Calculated properties

Zr₂RuCo₃ in R3̄m, No. 166 by HSE06 hybrid DFT (remark: doubtful: the cells may be in different spin or electronic states, so their differences needn't come from the stated change) => density of states within about 0.2 eV of the Fermi energy 0.641 states/eV per atom
CrB-type nickel monoboride by DFT-LDA => formation energy -0.30 eV/atom; vs observed: formation enthalpy = -46 kJ/mol (quoted from thermochemical reference data)
CaCdAl₈O₁₄ in C2, No. 5 by r2SCAN meta-GGA => volume 12.3 Å3/atom
diarsenic triselenide in P3̄m1, No. 164 by HSE06+D3 => lattice constant a 3.736 angstrom, unit-cell edge length c 9.595 angstrom, density ρ 5.538 g cm⁻³, mean NN distance 2.631 angstrom, smallest first-neighbour distance of selenium 2.596 angstrom, longest Se bond length in the first coordination shell 2.774 angstrom; vs observed: As2Se3 (amorphous, glass): density = 4.64 g/cm³